Simulation summary

2H-carborundum (P6_3mc, hexagonal) (-1.5% biaxial strain in the (0001) plane) was studied in rSCAN, where its V/N equals 10.1 Å3/atom. Measurements on unstrained SiC (P63mc) find a volume of 10.34 Å³/atom (diffraction).

fluorite-type Al2Cu was studied in PBE+D3, where its V/N equals 15.6 Å3/atom. Experiment gives Al2Cu (I4/mcm) a volume of 14.96 Å³/atom (diffraction).

Within LAK, hexagonal HfTaN2 (P-6m2, hexagonal) is found to have a V/N of 11.5 Å3/atom.

Within r²SCAN, Si2GeSn (R3m) (+2.4% uniaxial strain along [1-100]) is found to have a V/N of 24.6 Å3/atom.

Within Stillinger-Weber (force field), rhombohedral Hg2Zn2SeTe3 (R3m, rhombohedral) is found to have a V/N of 29.6 Å3/atom.

cubic titanium disilicide (Fm-3m, cubic) was studied in r²SCAN, where its V/N equals 17.4 Å3/atom. As measured, TiSi2 (Fddd) has a volume of 14.14 Å³/atom (diffraction).

chalcopyrite AgAlSe2 (I-42d) (at 3 GPa) was studied in GGA-PBE, where its V/N equals 24.0 Å3/atom. As measured, AgAlSe2 (I-42d) at ambient pressure has a volume of 23.83 Å³/atom (diffraction).

VRu2O6 (C2/c) was studied in PBE+U, where its V/N equals 10.8 Å3/atom.

cubic RbTaF3 (Pm-3m, cubic) was studied in GGA-PBE (remark: doubtful: a missing or small moment may come from starting with too little spin, or none), where its V/N equals 16.6 Å3/atom.

3R-MoS2 (R3m) (-1.5% biaxial strain in the (0001) plane) was studied in GFN1-xTB (tight binding) (remark: doubtful: it relaxed to a cell whose proportions differ from the given one's by over 8%), where its V/N equals 17.4 Å3/atom. In the lab, unstrained MoS2 (R3m) shows a volume of 17.73 Å³/atom (diffraction).

Within MACE-MPA-0 (machine-learned potential), trigonal CdZn5O6 (P3m1, trigonal) (at 8 GPa) is found to have a V/N of 12.4 Å3/atom.

cubic NiPdRh4S8 (F-43m, cubic) (at 6 GPa) was studied in GGA-PBE, where its V/N equals 16.3 Å3/atom.

titanium(IV) oxide-II (-1% uniaxial strain along [010]) was studied in GFN1-xTB (tight binding), where its V/N equals 9.1 Å3/atom. When unstrained TiO2 (P42/mnm) is measured, the volume is 10.41 Å³/atom (diffraction).

Within MACE-MPA-0 (machine-learned potential), orthorhombic KBiHf2O6 (Amm2, orthorhombic) (at 15 GPa) is found to have a V/N of 13.2 Å3/atom.

Within GGA-PBE, cubic PtAg2 (Fm-3m, cubic) is found to have a V/N of 20.8 Å3/atom.

Within GGA-PBE, rhombohedral GaBNSb (R3m, rhombohedral) is found to have a V/N of 15.8 Å3/atom.